First-principles data

Within RPA@r2SCAN, SnGe3 in P-4m2 is found to have a formation energy from the elements of 0.1 eV atom⁻¹.

Ga2InN2As in Imm2 was studied in TASK, where its DOS within ~0.2 eV of E_F equals 0.156 states/eV per atom.

Within r2SCAN, GaInAg2Te4 in I-42m is found to have a V/N of 32 Å³/atom.

Within HSE06, In2GaAlP4 in R3m is found to have a computed minimum direct energy gap of 1.779 eV.

Within PBEsol+D3(BJ), BiSF in P3m1 (remark: doubtful: it relaxed to a cell whose proportions differ from the given one's by over 8%; without LO-TO splitting) is found to have a top zone-centre optical mode of 309 cm⁻¹.

Within PET-OMat-S (machine-learned potential), 2H-CuAlO2 in P63/mmc (-1% biaxial strain in the (11-20) plane) is found to have a V/N of 10 Å³/atom. Measurements on unstrained CuAlO2 (P63/mmc) find a volume of 9.99 Å³/atom (diffraction).

Within rev-vdW-DF2, YKSe2 in P-3m1 is found to have a formation energy from the elements of -1.8 eV atom⁻¹.

Ag2KSbSe4 in I-42m (ε_biax = +0.5% in the (100) plane) was studied in MACE-MPA-0 (machine-learned potential) (remark: without LO-TO splitting), where its top zone-centre optical mode equals 211 cm⁻¹.

ZnCd4Se5 in I-4m2 was studied in r2SCAN, where its conduction-band effective mass equals 0.10 m₀.

Zn4Hg2S5Se in R3m (+2% biaxial strain in (0001), no Poisson relaxation) was studied in LDA, where its E_strain equals 8.315 meV atom⁻¹ and its average in-plane normal stress (+ tensile, − compressive) equals 3.014 GPa.

Within revPBE0, two-layer pseudowollastonite (calcium metasilicate) (ε_biax = -1% in the (001) plane) is found to have a computed minimum direct energy gap of 7.508 eV.

TiTaCr4 in F-43m (+2% biaxial strain in the (110) plane) was studied in MACE-MPA-0 (machine-learned potential), where its lowest optical phonon frequency at Γ (imaginary shown as negative) equals 115.4 cm⁻¹.

Within vdW-DF-cx, Sn2S3Se in Pm is found to have a V/N of 24 Å³/atom.

Within PBEsol, TiFe3Al2 in P4/mmm is found to have a formation energy from the elements of -0.4 eV atom⁻¹.

wurtzite CdTe in P63mc (-1% uniaxial strain along [0001]) was studied in sX-LDA (remark: without LO-TO splitting), where its top zone-centre optical mode equals 151 cm⁻¹. Experimentally, unstrained CdTe (F-43m) has a highest zone-centre phonon of 141 cm⁻¹ (Raman scattering).

chalcopyrite CuBS2 was studied in r2SCAN, where its computed minimum direct energy gap equals 1.957 eV. Measurements on it find a band gap of 3.61 eV (powder, UV-Vis diffuse reflectance).

Within PET-OMAD-S (machine-learned potential), AgBa2O2Br in R-3m is found to have a lattice thermal conductivity (κ_xx + κ_yy + κ_zz)/3 at 300 K of 2.830 W/mK, a phonon thermal conductivity perpendicular to the c-axis at 300 K of 2.983 W/mK, a c-axis component of the lattice thermal conductivity tensor at 300 K of 2.523 W/mK and an average lattice thermal conductivity of the isotopically pure crystal at 300 K of 2.844 W/mK.

Within PBEsol, PtAgGa6 in P-6m2 is found to have a V/N of 17 Å³/atom.

Within rMS-RPBEl, NaZr2BiTe2 in R-3m is found to have a V/N of 28 Å³/atom.

LaPtZn2 in R3m was studied in WC (remark: doubtful: it includes the strain energy of another functional's geometry), where its formation energy from the elements equals -0.6 eV atom⁻¹.

Within HSE06, In2AuPd in P-3m1 (ε_biax = +3% in the (0001) plane) (remark: without LO-TO splitting) is found to have a top zone-centre optical mode of 201 cm⁻¹.

Within r2SCAN+SOC, Cu4AuHf in F-43m (ε_biax = -1% in the (001) plane) is found to have a DOS within ~0.2 eV of E_F of 0.500 states/eV per atom, an E_strain of 2.471 meV atom⁻¹ and an average in-plane normal stress (+ tensile, − compressive) of -2.972 GPa.

InZn2AgSe4 in I-42m was studied in HSE06, where its computed minimum direct energy gap equals 1.489 eV and its harmonic mean of the directional hole effective masses equals 0.279 m₀.

Cs4AuCuAs2 in C2/m was studied in LDA, where its computed electronic band gap equals 0.9 eV.